{"formula": "AlCuTi", "sg": "Imma, orthorhombic", "xc": "r2SCAN meta-GGA", "volume [Å³/atom]": 14.5}
{"formula": "CoCsO₂", "sg": "Cc, monoclinic", "xc": "r2SCAN+U", "volume [Å³/atom]": 21.5}
{"formula": "Ti6Ni16Si7", "sg": "Fm-3m", "xc": "r2SCAN meta-GGA", "volume [Å³/atom]": 11.7}
{"formula": "BiSrLi", "sg": "Pnma, orthorhombic", "xc": "HSEsol", "volume [Å³/atom]": 28.0}
{"formula": "Fe₂O₅P", "sg": "I4₁md, tetragonal", "xc": "HSE06 hybrid DFT", "volume [Å³/atom]": 11.2, "measured": "Fe2O5P (I41/amd): volume 11.13 Å³/atom (17 K, diffraction)"}
{"formula": "stannous bromide (SnBr₂)", "sg": "Pnma, orthorhombic", "xc": "vdW-DF-cx", "volume [Å³/atom]": 29.5}
{"formula": "Co₂EuAs₂", "sg": "I4/mmm, tetragonal", "xc": "r2SCAN meta-GGA", "volume [Å³/atom]": 16.8}
{"formula": "GaRh₂Li", "sg": "Fm-3m, cubic", "xc": "DFT (PBE)", "volume [Å³/atom]": 13.2}
{"formula": "NaSbO3", "sg": "Fd-3m", "xc": "r2SCAN meta-GGA", "volume [Å³/atom]": 13.5, "measured": "volume 13.27 Å³/atom (diffraction)"}
{"formula": "Fe₂Ba₃O₅Te", "sg": "P4/mmm, tetragonal", "xc": "r2SCAN meta-GGA", "volume [Å³/atom]": 17.9}
{"formula": "Ag₅PtMn₂B₂", "sg": "Pmmn, orthorhombic", "xc": "r2SCAN meta-GGA", "volume [Å³/atom]": 13.7}
{"formula": "Au₃CuS₂", "sg": "C2/m, monoclinic", "xc": "r2SCAN meta-GGA", "volume [Å³/atom]": 22.2}
{"formula": "sodium tetrathioarsenate (Na₃AsS₄)", "sg": "I-43m, cubic", "xc": "r2SCAN meta-GGA", "volume [Å³/atom]": 21.9}
{"formula": "NbSrS₂", "sg": "C2/c, monoclinic", "xc": "r2SCAN meta-GGA", "volume [Å³/atom]": 21.4}
{"formula": "Rb2NiScF6", "sg": "I4/mmm", "xc": "r2SCAN+U", "volume [Å³/atom]": 16.0}
{"formula": "OsNiO₄", "sg": "I4₁md, tetragonal", "xc": "r2SCAN+U", "volume [Å³/atom]": 10.4}
{"formula": "cadmium titanium oxide (CdTiO₃)", "sg": "R3c, rhombohedral", "xc": "r2SCAN meta-GGA", "volume [Å³/atom]": 11.3, "measured": "CdTiO3 (Pna21): volume 11.03 Å³/atom (diffraction)"}
{"formula": "LuSbO₄", "sg": "C2/c, monoclinic", "xc": "r2SCAN+rVV10", "volume [Å³/atom]": 11.8}
{"formula": "Mn₃Li₂B₂O₇", "sg": "Cc, monoclinic", "xc": "r2SCAN meta-GGA", "volume [Å³/atom]": 9.4}
{"formula": "Ni₂SrGe₂", "sg": "I4/mmm, tetragonal", "xc": "DFT (PBE)", "volume [Å³/atom]": 18.2}
{"formula": "AgCa₄Li₃", "sg": "Im-3m, cubic", "xc": "DFT (PBE)", "volume [Å³/atom]": 29.1}
{"formula": "PdCaH₂", "sg": "Cmcm, orthorhombic", "xc": "r2SCAN meta-GGA", "volume [Å³/atom]": 13.1}
{"formula": "NbCuO₃", "sg": "R3c, rhombohedral", "xc": "r2SCAN meta-GGA", "volume [Å³/atom]": 11.1, "measured": "NbCuO3 (C2/m): volume 13.54 Å³/atom (diffraction)"}
{"formula": "AuBaSb", "sg": "P6₃/mmc, hexagonal", "xc": "r2SCAN meta-GGA", "volume [Å³/atom]": 31.3, "measured": "volume 30.23 Å³/atom (diffraction)"}
{"formula": "Cs2YCuSb2", "sg": "P-4m2", "xc": "r2SCAN meta-GGA", "volume [Å³/atom]": 36.7}
{"formula": "boron iodide (BI₃)", "sg": "P6₃/m, hexagonal", "xc": "r2SCAN meta-GGA", "volume [Å³/atom]": 42.5, "measured": "volume 38.96 Å³/atom (diffraction)"}
{"formula": "rubidium hexafluoroniobate(V) (RbNbF₆)", "sg": "I4₁, tetragonal", "xc": "DFT (PBE)", "volume [Å³/atom]": 35.7}
{"formula": "Co₃NaO₆", "sg": "Cm, monoclinic", "xc": "r2SCAN+U", "volume [Å³/atom]": 11.4}
{"formula": "BiCs₄SbCl₁₂", "sg": "R-3m, rhombohedral", "xc": "r2SCAN+rVV10", "volume [Å³/atom]": 31.1}
{"formula": "gallium orthophosphate (GaPO₄)", "sg": "C2/m, monoclinic", "xc": "DFT (PBE)", "volume [Å³/atom]": 10.5, "measured": "GaPO4 (P3121): volume 12.74 Å³/atom (293 K, diffraction)"}
{"formula": "InK₃Br₄", "sg": "Pm-3m, cubic", "xc": "r2SCAN meta-GGA", "volume [Å³/atom]": 36.1}
{"formula": "SnCuAc", "sg": "I4₁md, tetragonal", "xc": "r2SCAN meta-GGA", "volume [Å³/atom]": 27.4}